Relaxed structures from a DFT study of interstitial Ta in BeO (P63mc)

They can include metastable forms and reference structures, such as a clean host or a free molecule. Learned potentials proposed many of the starting structures, and made any amorphous part.

A periodic cell (Be112O112Ta, charge -5), relaxed in r2SCAN with forces of up to 0.18 eV/Å left:
225
Lattice="-1.3454 11.6517 -4.3705 -9.4179 6.991 4.3705 9.4179 -2.3303 8.741" pbc="T T T"
O -1.367 8.553 -2.717
O -0.006 10.879 -2.731
O -4.038 13.211 -2.674
O -2.607 10.921 -2.585
Be -1.317 10.097 -2.138
Be -2.672 12.457 -2.146
O -0.103 7.753 -0.567
O 1.268 10.149 -0.575
O -0.033 3.085 -0.533
O -1.393 5.429 -0.534
O -2.715 7.752 -0.504
O -4.054 10.091 -0.537
O -1.361 10.085 -0.512
O -5.397 12.45 -0.506
O -2.696 12.444 -0.519
O -6.721 14.769 -0.523
Be -0.017 1.553 -0.037
Be -1.353 3.881 -0.012
Be -2.697 6.202 0.009
Be 0.004 6.197 -0.015
Be -4.055 8.544 0.002
Be -1.382 8.53 0.027
Be 1.201 8.565 0.027
Be -5.396 10.868 -0.006
Be -2.71 10.862 -0.014
Be -0.028 10.896 0.02
Be -6.744 13.215 0.025
Be -4.042 13.207 0.004
Be -8.078 15.543 -0.001
Be -5.375 15.535 0.045
O 1.311 3.873 1.641
O -0.064 6.206 1.645
O 1.004 8.659 1.573
O 3.312 8.956 1.57
O -2.724 10.845 1.613
O -8.066 10.91 1.644
O -5.395 10.856 1.622
O -0.109 10.936 1.645
O 2.43 11.108 1.575
O -9.432 13.23 1.633
O -6.745 13.219 1.639
O -4.038 13.163 1.599
O -1.349 13.225 1.604
O -8.105 15.556 1.615
O -0.006 1.566 1.651
O -4.034 3.881 1.662
O -1.36 3.882 1.655
O -5.335 6.207 1.665
O -2.713 6.2 1.659
O 2.565 6.174 1.703
O -6.703 8.547 1.659
O -4.066 8.536 1.65
O -1.46 8.529 1.656
O -5.361 15.525 1.688
Be 1.333 10.105 2.115
Be -2.66 12.393 2.134
Be 1.336 0.784 2.174
Be -2.69 3.112 2.194
Be 0.003 3.112 2.164
Be 2.694 3.133 2.15
Be -4.026 5.426 2.203
Be -1.36 5.44 2.178
Be 1.308 5.44 2.155
Be 4.181 5.912 2.194
Be -5.392 7.771 2.19
Be -2.737 7.76 2.192
Be -0.067 7.775 2.167
Be -6.749 10.107 2.182
Be -4.056 10.095 2.184
Be -1.369 10.084 2.173
Be -8.088 12.439 2.241
Be -5.414 12.415 2.159
Be 0.001 12.446 2.164
Be -3.953 14.714 2.18
Be -9.436 14.76 2.186
Be -6.767 14.762 2.197
Be -8.083 17.105 2.186
Be 3.082 7.624 2.332
Be 4.339 9.833 2.331
Be 5.261 7.828 3.164
O -3.515 14.46 3.636
O -2.527 12.256 3.726
O -5.378 12.35 3.733
O 1.324 0.801 3.82
O 3.992 0.883 3.794
O -2.694 3.117 3.84
O -0.005 3.12 3.815
O 2.669 3.144 3.815
O 5.371 3.157 3.826
O -6.713 5.433 3.834
O -4.038 5.427 3.848
O -1.356 5.445 3.824
O 1.326 5.444 3.844
O -2.711 7.749 3.833
O -0.017 7.749 3.832
O -8.082 7.757 3.829
O -5.395 7.761 3.83
O -1.312 10.033 3.824
O -6.758 10.082 3.814
O -4.026 10.069 3.819
O 1.354 10.09 3.828
O -8.22 12.361 3.791
O 0.063 12.401 3.821
O -6.946 14.822 3.753
O 4.05 5.455 3.902
O 2.667 7.773 3.959
O 4.019 10.11 3.965
Be -3.95 12.951 4.197
Be 5.399 1.57 4.345
Be 1.347 3.912 4.346
Be 4.029 3.905 4.329
Be 1.32 8.544 4.347
Be 0.021 10.847 4.343
Be 2.677 10.893 4.343
Be -1.292 13.174 4.314
Be 3.95 -0.648 4.393
Be -0.001 1.572 4.356
Be 2.671 1.609 4.359
Be -1.337 3.901 4.354
Be -8.062 6.22 4.362
Be -5.388 6.219 4.375
Be -2.698 6.216 4.383
Be 0.005 6.218 4.361
Be 2.687 6.209 4.396
Be -4.049 8.541 4.377
Be -1.344 8.511 4.371
Be -6.752 8.554 4.361
Be -2.646 10.798 4.377
Be -8.095 10.912 4.35
Be -5.411 10.874 4.396
Be 5.387 10.878 4.397
Be -5.841 15.809 4.409
Be 5.387 6.113 4.517
Be 6.812 8.581 4.517
O 5.383 7.76 4.563
Be 3.919 8.606 4.581
Be -6.17 13.616 4.617
Ta -4.251 14.882 5.582
O -3.856 12.707 5.742
O -2.17 15.639 5.748
O 5.36 1.608 6.018
O 2.637 1.655 6.009
O -1.303 3.911 5.958
O 1.363 3.925 5.986
O 4.029 3.895 6.024
O 6.734 3.88 6.023
O -5.408 6.228 5.987
O -2.697 6.218 6.003
O 0.017 6.228 5.999
O -6.765 8.531 6
O -4.048 8.518 5.996
O -1.323 8.506 6.005
O 1.325 8.551 6.037
O -5.404 10.748 5.979
O -2.606 10.742 6.024
O 0.024 10.857 6.011
O 2.678 10.898 6.04
O -1.276 13.165 5.99
O 1.377 13.2 6.022
O 6.704 -0.65 6.087
O 2.693 6.219 6.062
O 5.384 6.111 6.157
O 3.944 8.598 6.186
Be 3.997 0.832 6.528
Be 6.715 0.808 6.537
Be 0.045 3.109 6.508
Be 2.687 3.145 6.55
Be 5.374 3.118 6.543
Be -1.346 5.47 6.532
Be -5.399 7.794 6.541
Be 5.38 7.762 6.499
Be -4.057 10.105 6.527
Be -2.622 12.353 6.526
Be 0.028 12.408 6.537
Be -1.256 14.733 6.529
Be 8.079 3.104 6.557
Be 1.337 5.447 6.564
Be 4.017 5.412 6.605
Be 6.737 5.403 6.604
Be -4.052 5.476 6.566
Be -2.702 7.774 6.606
Be -0.008 7.76 6.566
Be 2.639 7.767 6.614
Be -1.313 10.038 6.565
Be 1.347 10.096 6.559
Be 4.01 10.138 6.611
Be 2.696 12.431 6.566
O 0.227 3.054 8.102
O -1.28 5.472 8.108
O -4.194 5.607 8.124
O 4.047 0.797 8.211
O 6.718 0.787 8.238
O 2.758 3.111 8.207
O 5.385 3.111 8.211
O 1.367 5.433 8.202
O 4.018 5.429 8.244
O 0 7.793 8.197
O 2.661 7.761 8.242
O -2.7 7.93 8.161
O -1.312 10.12 8.208
O 1.348 10.11 8.206
O -2.681 12.417 8.223
O 0.006 12.438 8.194
O -1.326 14.758 8.223
O 8.07 -1.583 8.278
Be -1.087 3.938 8.575
Be 2.717 1.556 8.731
Be 5.386 1.552 8.736
Be -1.382 8.53 8.738
Be -2.681 10.858 8.726
Be 0.001 10.882 8.745
Be -1.352 13.207 8.74
Be 1.424 3.882 8.754
Be 4.061 3.879 8.757
Be -0.017 6.234 8.783
Be 2.671 6.211 8.77
Be 1.319 8.552 8.767
Be -2.767 5.525 8.996
O 1.5 3.872 10.4
O 0.124 6.308 10.356
O -1.341 8.576 10.396
Be 2.749 3.103 10.934
Be 1.326 5.448 10.899
Be -0.005 7.755 10.916
Be -1.714 5.047 10.956

A periodic cell (Be52O52Ta, charge +2, net moment 3 μB), relaxed in r2SCAN with forces of up to 0.20 eV/Å left:
105
Lattice="6.7271 6.991 0 -2.6908 9.3213 0 4.0363 2.3303 8.741" pbc="T T T"
O 4.077 8.164 1.494
O 2.365 11.14 1.516
O 5.747 11.113 1.498
O 1.414 3.91 1.641
O 4.001 3.981 1.637
O 2.643 6.199 1.63
O 5.419 6.154 1.637
O 0.033 6.318 1.641
O -1.37 8.572 1.639
O 1.293 8.578 1.596
O 6.677 8.586 1.635
O -0.093 10.91 1.63
O 4.051 13.184 1.636
Ta 4.052 10.13 1.861
Be 2.643 7.714 2.024
Be 1.226 10.16 2.034
Be 2.704 3.15 2.169
Be 1.334 5.456 2.167
Be 4.013 5.483 2.167
Be 5.435 7.657 2.163
Be -0.027 7.821 2.161
Be -1.39 10.119 2.164
Be 6.851 10.142 2.169
Be 5.467 12.549 2.171
Be 2.618 12.576 2.168
Be 4.049 14.747 2.17
Be 2.644 9.329 3.453
O 2.686 3.126 3.828
O 1.33 5.466 3.835
O 4.008 5.491 3.829
O -0.05 7.774 3.835
O 5.391 7.772 3.821
O 8.064 7.791 3.816
O 1.363 10.093 3.844
O 6.71 10.122 3.819
O 5.367 12.433 3.822
O 2.672 12.483 3.826
O 4.025 14.772 3.82
O 2.658 7.84 3.855
O 3.95 10.085 4.018
Be 1.34 3.913 4.369
Be 4.006 3.94 4.361
Be 2.665 6.203 4.383
Be 5.382 6.209 4.365
Be 6.737 8.564 4.36
Be -0.054 10.918 4.369
Be 5.414 10.919 4.405
Be 4.034 13.247 4.364
Be 6.706 13.207 4.375
Be 5.335 15.562 4.362
Be 1.158 8.481 4.495
Be 4.17 8.468 4.515
Be 2.656 11.08 4.521
O 4.028 3.915 5.99
O 2.671 6.243 6.024
O 5.382 6.237 5.997
O 1.316 8.568 6.036
O 6.713 8.568 5.997
O 9.411 8.561 5.99
O 5.37 10.903 6.012
O 8.063 10.91 6.024
O 4.021 13.228 6
O 6.72 13.229 6.031
O 5.364 15.565 5.999
O 4.046 8.548 6.06
O 2.662 10.927 6.068
Be 2.698 3.125 6.519
Be 4.049 5.457 6.523
Be 8.058 7.796 6.54
Be 6.709 10.113 6.529
Be 5.354 12.455 6.535
Be 8.062 12.454 6.549
Be 4.03 14.782 6.543
Be 2.68 7.799 6.558
Be 5.396 7.768 6.577
Be 1.319 10.132 6.581
Be 4.028 10.129 6.566
Be 2.673 12.487 6.578
Be 6.684 14.793 6.558
O 4.07 5.45 8.148
O 9.443 10.094 8.142
O 6.732 5.467 8.187
O 2.693 7.833 8.163
O 5.372 7.782 8.201
O 8.06 7.807 8.183
O 4.02 10.133 8.182
O 6.689 10.103 8.159
O 2.67 12.461 8.2
O 5.338 12.455 8.164
O 6.71 14.823 8.163
O 8.068 17.109 8.201
O 8.081 12.458 8.313
Be 2.832 6.322 8.633
Be 8.077 10.756 8.618
Be 6.605 13.308 8.64
Be 4.022 3.91 8.708
Be 5.404 6.235 8.728
Be 6.707 8.544 8.713
Be 9.421 8.544 8.723
Be 4.045 8.599 8.727
Be 2.677 10.906 8.727
Be 5.352 10.904 8.678
Be 3.989 13.247 8.711
Be 5.362 15.592 8.723
Be 8.068 15.562 8.716

A periodic cell (Be52O52Ta, charge +5), relaxed in HSE06:
105
Lattice="6.7271 6.991 0 -2.6908 9.3213 0 4.0363 2.3303 8.741" pbc="T T T"
Be 1.355 3.908 0.027
Be -0.001 6.207 0.02
Be 2.669 6.234 0.022
Be 1.356 8.558 0.025
Be 3.961 8.608 0.044
Be 2.689 10.882 0.029
Be 5.368 10.895 0.019
Be 1.34 13.2 0.029
Be 0.073 10.916 0.059
Be 4.028 13.125 0.052
Ta 6.717 7 0.783
O 1.344 3.886 1.674
O 4.034 3.903 1.694
O -0.008 6.232 1.658
O 2.697 6.226 1.663
O 1.328 8.554 1.674
O 4.028 8.565 1.677
O 0.006 10.885 1.714
O 2.686 10.884 1.696
O 5.39 10.877 1.662
O 4.026 13.201 1.692
O 5.382 6.23 1.837
O 6.728 8.54 1.84
O -1.365 8.561 1.841
Be 2.687 3.146 2.211
Be 3.949 5.419 2.243
Be 1.34 5.455 2.192
Be 0.074 7.719 2.244
Be 2.661 7.769 2.203
Be 1.372 10.089 2.213
Be 4.039 10.137 2.208
Be 6.729 10.203 2.238
Be 2.669 12.417 2.208
Be 5.41 12.416 2.209
Be 5.18 7.897 2.462
Be -1.17 10.206 2.473
Be 4.038 14.544 2.461
O 1.34 5.455 3.835
O 2.687 7.78 3.837
O 5.389 12.435 3.846
O 2.696 3.119 3.912
O 4.029 5.453 3.88
O -0.001 7.764 3.863
O 1.344 10.108 3.916
O 4.043 10.102 3.866
O 6.729 10.116 3.854
O 2.691 12.434 3.918
O 5.359 7.79 3.958
O 8.09 7.787 3.989
O 4.036 14.741 3.961
Be 4.035 3.926 4.299
Be 2.72 10.862 4.276
Be 1.309 3.936 4.36
Be 2.656 6.239 4.372
Be 5.375 6.225 4.441
Be 1.342 8.501 4.365
Be 3.988 8.553 4.431
Be 6.7 8.6 4.441
Be 0.013 10.896 4.388
Be 5.399 10.897 4.378
Be 4.091 13.184 4.422
Be 6.731 13.202 4.399
Be 5.407 15.501 4.446
O 2.657 6.259 6.014
O 1.326 8.52 6.016
O 4.02 8.521 6.043
O 5.421 10.893 6.018
O 8.051 10.916 6.012
O 4.069 13.202 6.044
O 4.041 3.93 6.119
O 5.409 6.244 6.052
O 6.685 8.581 6.051
O 9.403 8.552 6.124
O 2.719 10.861 6.121
O 6.723 13.212 6.05
O 5.368 15.497 6.055
Be 2.619 3.179 6.295
Be 1.351 10.017 6.285
Be 2.757 12.465 6.264
Be 4.022 5.692 6.499
Be 7.848 7.65 6.511
Be 4.243 9.996 6.496
Be 2.664 7.78 6.586
Be 5.369 7.782 6.604
Be 6.737 10.13 6.587
Be 5.418 12.429 6.592
Be 8.054 12.469 6.575
Be 4.034 14.742 6.603
Be 6.714 14.732 6.593
Be 4.05 4.064 7.746
Be 9.273 8.47 7.742
Be 2.837 10.802 7.749
O 4.03 5.521 8.138
O 8.013 7.739 8.141
O 4.102 10.077 8.137
O 9.458 10.09 8.14
O 8.069 17.141 8.148
O 6.717 5.421 8.247
O 2.67 7.795 8.23
O 5.378 7.777 8.235
O 6.748 10.116 8.232
O 2.652 12.412 8.159
O 5.373 12.434 8.245
O 8.075 12.436 8.231
O 6.725 14.774 8.245

A periodic cell (Be52O52Ta, charge +4, net moment 1 μB), relaxed in HSE06 with forces of up to 0.35 eV/Å left:
105
Lattice="6.7271 6.991 0 -2.6908 9.3213 0 4.0363 2.3303 8.741" pbc="T T T"
O 4.072 8.23 1.537
O 2.446 11.063 1.541
O 1.401 3.892 1.636
O 4.03 3.943 1.627
O 2.677 6.167 1.619
O 5.434 6.155 1.625
O 0.055 6.281 1.637
O -1.322 8.559 1.631
O 1.404 8.599 1.626
O 6.698 8.564 1.631
O -0.067 10.907 1.619
O 5.651 11.026 1.602
O 4.072 13.172 1.631
Ta 4.018 10.077 1.74
Be 2.628 7.622 2.082
Be 1.18 10.143 2.085
Be 2.714 3.144 2.163
Be 1.354 5.423 2.165
Be 4.046 5.453 2.159
Be 5.507 7.625 2.183
Be 0.002 7.796 2.16
Be -1.361 10.101 2.16
Be 6.885 10.091 2.201
Be 2.654 12.611 2.183
Be 5.474 12.56 2.2
Be 4.081 14.747 2.161
Be 2.695 9.326 3.535
O 2.715 3.116 3.82
O 1.36 5.454 3.837
O 4.04 5.476 3.816
O 5.438 7.743 3.809
O -0.014 7.764 3.82
O 2.709 7.835 3.815
O 8.101 7.776 3.808
O 1.413 10.09 3.811
O 4.015 10.078 3.841
O 6.75 10.102 3.825
O 5.398 12.43 3.823
O 2.699 12.489 3.808
O 4.059 14.758 3.806
Be 1.373 3.89 4.357
Be 4.028 3.938 4.36
Be 2.706 6.165 4.375
Be 5.422 6.179 4.365
Be 6.777 8.542 4.368
Be -0.053 10.924 4.377
Be 5.476 10.922 4.393
Be 4.066 13.246 4.37
Be 6.73 13.203 4.362
Be 5.361 15.549 4.357
Be 4.225 8.395 4.503
Be 1.17 8.465 4.496
Be 2.641 11.116 4.509
O 4.057 3.902 5.987
O 2.699 6.231 6.015
O 5.403 6.223 5.993
O 4.069 8.542 6.029
O 6.745 8.547 5.992
O 9.443 8.548 5.981
O 1.352 8.555 6.025
O 2.702 10.907 6.034
O 5.391 10.882 5.987
O 8.09 10.891 6.025
O 4.047 13.22 5.995
O 6.744 13.215 6.029
O 5.394 15.551 5.989
Be 8.086 12.438 6.393
Be 2.739 3.104 6.505
Be 4.083 5.439 6.521
Be 8.089 7.776 6.532
Be 6.724 10.084 6.506
Be 5.364 12.434 6.51
Be 4.057 14.775 6.534
Be 6.71 14.794 6.541
Be 2.709 7.789 6.551
Be 5.43 7.752 6.571
Be 1.351 10.121 6.57
Be 4.058 10.116 6.556
Be 2.706 12.476 6.571
O 9.465 10.075 8.142
O 4.084 5.435 8.163
O 6.755 5.452 8.179
O 2.723 7.806 8.172
O 5.395 7.764 8.193
O 8.09 7.791 8.175
O 4.056 10.119 8.185
O 6.714 10.083 8.152
O 2.695 12.444 8.192
O 5.36 12.437 8.155
O 6.736 14.812 8.16
O 8.102 17.092 8.19
O 8.088 12.436 8.414
Be 8.097 10.697 8.52
Be 6.587 13.316 8.537
Be 2.886 6.32 8.617
Be 4.058 3.884 8.701
Be 5.432 6.22 8.719
Be 6.732 8.511 8.694
Be 9.452 8.516 8.709
Be 4.081 8.585 8.718
Be 2.707 10.891 8.718
Be 5.382 10.887 8.663
Be 4.003 13.237 8.695
Be 5.377 15.583 8.71
Be 8.099 15.562 8.707

A periodic cell (Be52O52Ta, charge +3, net moment 2 μB), relaxed in HSE06 with forces of up to 0.33 eV/Å left:
105
Lattice="6.7271 6.991 0 -2.6908 9.3213 0 4.0363 2.3303 8.741" pbc="T T T"
O 4.048 8.192 1.489
O 2.398 11.06 1.496
O 1.416 3.889 1.635
O 4.029 3.942 1.626
O 2.673 6.16 1.617
O 5.432 6.151 1.625
O 0.059 6.294 1.638
O -1.332 8.555 1.634
O 1.383 8.588 1.618
O 6.685 8.569 1.63
O -0.081 10.9 1.618
O 5.708 11.061 1.595
O 4.069 13.162 1.631
Ta 4.072 10.114 1.75
Be 2.649 7.635 2.063
Be 1.199 10.151 2.065
Be 2.718 3.137 2.165
Be 1.356 5.426 2.168
Be 4.044 5.449 2.161
Be 5.456 7.644 2.166
Be 0.009 7.805 2.162
Be -1.374 10.1 2.159
Be 6.885 10.101 2.202
Be 2.646 12.557 2.168
Be 5.482 12.559 2.201
Be 4.071 14.741 2.162
Be 2.719 9.341 3.476
O 2.715 3.114 3.823
O 1.363 5.455 3.833
O 4.039 5.473 3.82
O -0.01 7.766 3.825
O 2.708 7.843 3.814
O 5.428 7.753 3.808
O 8.1 7.776 3.807
O 1.418 10.085 3.808
O 6.753 10.104 3.83
O 5.402 12.436 3.83
O 2.703 12.478 3.809
O 4.056 14.762 3.807
O 4.013 10.085 3.932
Be 1.373 3.899 4.369
Be 4.034 3.926 4.357
Be 2.703 6.176 4.38
Be 5.414 6.191 4.361
Be 6.774 8.544 4.361
Be -0.032 10.914 4.368
Be 5.457 10.914 4.396
Be 4.064 13.244 4.363
Be 6.74 13.201 4.375
Be 5.366 15.548 4.356
Be 1.199 8.475 4.476
Be 4.224 8.454 4.5
Be 2.698 11.086 4.505
O 4.055 3.901 5.987
O 2.699 6.23 6.019
O 5.404 6.223 5.993
O 4.072 8.541 6.042
O 6.744 8.546 5.99
O 9.441 8.546 5.98
O 1.354 8.557 6.021
O 2.7 10.909 6.047
O 5.395 10.884 5.998
O 8.091 10.892 6.024
O 4.045 13.219 5.993
O 6.747 13.215 6.03
O 5.393 15.549 5.989
Be 2.73 3.106 6.508
Be 4.077 5.44 6.517
Be 2.71 7.787 6.546
Be 8.088 7.775 6.529
Be 6.73 10.088 6.51
Be 5.371 12.437 6.514
Be 8.085 12.437 6.505
Be 4.056 14.772 6.531
Be 6.715 14.787 6.539
Be 5.426 7.752 6.568
Be 1.35 10.12 6.566
Be 4.059 10.117 6.563
Be 2.702 12.473 6.569
O 6.707 10.077 8.143
O 9.465 10.072 8.138
O 5.35 12.433 8.145
O 4.086 5.436 8.157
O 6.753 5.45 8.178
O 2.723 7.808 8.167
O 5.394 7.761 8.193
O 8.087 7.788 8.174
O 4.051 10.118 8.189
O 2.689 12.443 8.192
O 6.735 14.812 8.153
O 8.098 17.088 8.19
O 8.085 12.434 8.335
Be 2.869 6.311 8.612
Be 8.094 10.699 8.573
Be 6.588 13.31 8.583
Be 4.047 3.887 8.703
Be 5.43 6.218 8.721
Be 6.729 8.515 8.695
Be 9.449 8.519 8.71
Be 4.077 8.583 8.722
Be 2.702 10.889 8.721
Be 5.383 10.887 8.668
Be 4.003 13.23 8.696
Be 5.381 15.577 8.71
Be 8.095 15.551 8.71

A periodic cell (Be52O52Ta, charge +2, net moment 3 μB), relaxed in HSE06 with forces of up to 0.22 eV/Å left:
105
Lattice="6.7271 6.991 0 -2.6908 9.3213 0 4.0363 2.3303 8.741" pbc="T T T"
O 3.971 8.114 1.508
O 2.314 11.077 1.494
O 5.673 11.091 1.515
O 1.378 3.85 1.625
O 3.978 3.928 1.638
O 2.624 6.129 1.64
O 5.403 6.114 1.626
O 0.033 6.274 1.639
O -1.354 8.512 1.637
O 6.727 8.482 1.59
O 1.362 8.569 1.637
O -0.105 10.856 1.634
O 4.027 13.15 1.636
Ta 3.994 10.072 1.853
Be 5.393 7.633 2.03
Be 6.794 10.081 2.023
Be 2.678 3.089 2.168
Be 1.316 5.392 2.17
Be 3.996 5.426 2.17
Be 2.602 7.622 2.172
Be 0.005 7.784 2.17
Be -1.376 10.049 2.156
Be 1.2 10.118 2.164
Be 2.596 12.517 2.167
Be 5.447 12.529 2.169
Be 4.044 14.71 2.165
Be 5.398 9.274 3.455
O 2.668 3.079 3.83
O 1.314 5.388 3.836
O 4.019 5.426 3.831
O -0.006 7.749 3.825
O 2.651 7.716 3.834
O 8.088 7.72 3.826
O 5.377 7.786 3.846
O 1.351 10.084 3.81
O 2.68 12.4 3.811
O 5.377 12.44 3.832
O 4.02 14.743 3.817
O 6.678 10.03 3.854
O 4.095 10.032 4.002
Be 1.364 3.869 4.384
Be 4.015 3.862 4.357
Be 5.368 6.146 4.372
Be 2.656 6.155 4.379
Be 1.311 8.529 4.36
Be 0.007 10.85 4.364
Be 2.635 10.884 4.404
Be 4.009 13.205 4.358
Be 6.734 13.206 4.377
Be 5.38 15.488 4.362
Be 3.881 8.42 4.512
Be 6.873 8.413 4.497
Be 5.378 11.021 4.506
O 4.02 3.857 5.989
O 2.658 6.18 6.034
O 5.367 6.192 5.995
O 1.333 8.532 5.991
O 6.722 8.504 6.043
O 9.404 8.512 5.999
O 2.672 10.855 6.014
O 8.05 10.851 6.026
O 4.014 13.188 5.992
O 6.716 13.188 6.031
O 5.362 15.514 5.997
O 4.01 8.5 6.061
O 5.372 10.875 6.054
Be 2.691 3.067 6.52
Be 4.029 5.401 6.522
Be 1.331 10.074 6.547
Be 2.674 12.41 6.538
Be 4.025 14.736 6.538
Be 6.711 14.763 6.521
Be 2.646 7.746 6.56
Be 5.362 7.72 6.576
Be 8.079 7.728 6.572
Be 4.008 10.084 6.574
Be 6.705 10.068 6.557
Be 5.346 12.434 6.555
Be 8.045 12.404 6.553
O 6.703 14.788 8.148
O 4.045 5.401 8.157
O 6.718 5.415 8.182
O 5.356 7.732 8.197
O 2.673 7.779 8.165
O 8.052 7.752 8.197
O 6.673 10.049 8.163
O 9.419 10.044 8.152
O 4.021 10.086 8.198
O 2.669 12.399 8.17
O 5.319 12.409 8.162
O 8.066 17.06 8.185
O 8.035 12.408 8.318
Be 8.045 10.706 8.636
Be 6.565 13.28 8.632
Be 9.51 13.254 8.641
Be 4.026 3.843 8.671
Be 5.392 6.186 8.708
Be 4.03 8.548 8.727
Be 6.691 8.497 8.73
Be 9.417 8.484 8.707
Be 2.674 10.853 8.722
Be 5.358 10.865 8.713
Be 3.982 13.188 8.719
Be 5.35 15.536 8.725
Be 8.056 15.519 8.713

A periodic cell (Be52O52Ta, charge +2, net moment 1 μB), relaxed in HSE06 with forces of up to 0.18 eV/Å left:
105
Lattice="6.7271 6.991 0 -2.6908 9.3213 0 4.0363 2.3303 8.741" pbc="T T T"
O 3.987 8.117 1.445
O 5.702 11.079 1.442
O 1.387 3.845 1.635
O 3.997 3.905 1.645
O 2.63 6.13 1.64
O 5.405 6.118 1.635
O 0.032 6.27 1.637
O -1.359 8.519 1.637
O 6.7 8.504 1.577
O 1.36 8.557 1.639
O -0.087 10.85 1.641
O 2.389 11.023 1.635
O 4.036 13.144 1.642
Ta 4.089 10.038 1.756
Be 5.388 7.638 2.083
Be 6.801 10.083 2.083
Be 2.687 3.083 2.176
Be 1.32 5.39 2.171
Be 4.003 5.416 2.168
Be 2.605 7.628 2.165
Be -0.001 7.783 2.172
Be -1.381 10.059 2.154
Be 1.212 10.098 2.207
Be 2.615 12.503 2.211
Be 5.45 12.522 2.166
Be 4.045 14.711 2.17
Be 5.313 9.326 3.432
O 2.663 3.08 3.835
O 1.311 5.392 3.836
O 4.014 5.431 3.827
O -0.014 7.75 3.826
O 2.647 7.722 3.822
O 8.064 7.73 3.821
O 5.358 7.8 3.838
O 1.327 10.08 3.837
O 2.674 12.417 3.84
O 5.372 12.439 3.824
O 4.015 14.749 3.821
O 6.657 10.04 3.851
O 4.028 10.071 3.985
Be 1.354 3.869 4.382
Be 4.012 3.868 4.361
Be 2.655 6.162 4.37
Be 5.362 6.154 4.372
Be 1.3 8.529 4.364
Be -0.011 10.848 4.37
Be 2.627 10.883 4.41
Be 4.006 13.213 4.368
Be 6.727 13.207 4.375
Be 5.373 15.496 4.364
Be 3.863 8.447 4.501
Be 6.833 8.432 4.475
Be 5.343 11.027 4.502
O 4.021 3.858 5.988
O 2.661 6.186 6.024
O 5.371 6.195 5.991
O 1.321 8.526 5.996
O 6.714 8.503 6.033
O 9.396 8.509 6.001
O 8.046 10.85 6.021
O 2.658 10.86 6.03
O 4.022 13.191 6.003
O 6.719 13.183 6.033
O 5.366 15.512 6.003
O 4.006 8.508 6.051
O 5.362 10.886 6.053
Be 2.693 3.063 6.507
Be 4.036 5.401 6.505
Be 2.643 7.757 6.544
Be 6.69 10.064 6.537
Be 2.677 12.412 6.542
Be 8.054 12.401 6.543
Be 4.029 14.738 6.544
Be 6.708 14.752 6.537
Be 5.359 7.724 6.569
Be 8.072 7.728 6.568
Be 1.323 10.072 6.551
Be 4 10.089 6.569
Be 5.354 12.439 6.573
O 4.067 5.394 8.131
O 2.677 7.799 8.146
O 6.66 10.035 8.143
O 9.431 10.033 8.132
O 6.724 5.412 8.19
O 5.355 7.727 8.196
O 8.053 7.747 8.198
O 4.021 10.09 8.195
O 2.679 12.398 8.177
O 5.345 12.416 8.194
O 6.707 14.762 8.181
O 8.061 17.057 8.193
O 8.084 12.386 8.296
Be 2.83 6.29 8.574
Be 8.041 10.664 8.576
Be 4.034 3.84 8.662
Be 5.397 6.181 8.715
Be 6.69 8.489 8.727
Be 9.417 8.484 8.715
Be 4.036 8.554 8.723
Be 2.673 10.851 8.723
Be 5.356 10.86 8.718
Be 3.989 13.186 8.729
Be 6.584 13.267 8.691
Be 5.355 15.532 8.735
Be 8.058 15.52 8.72
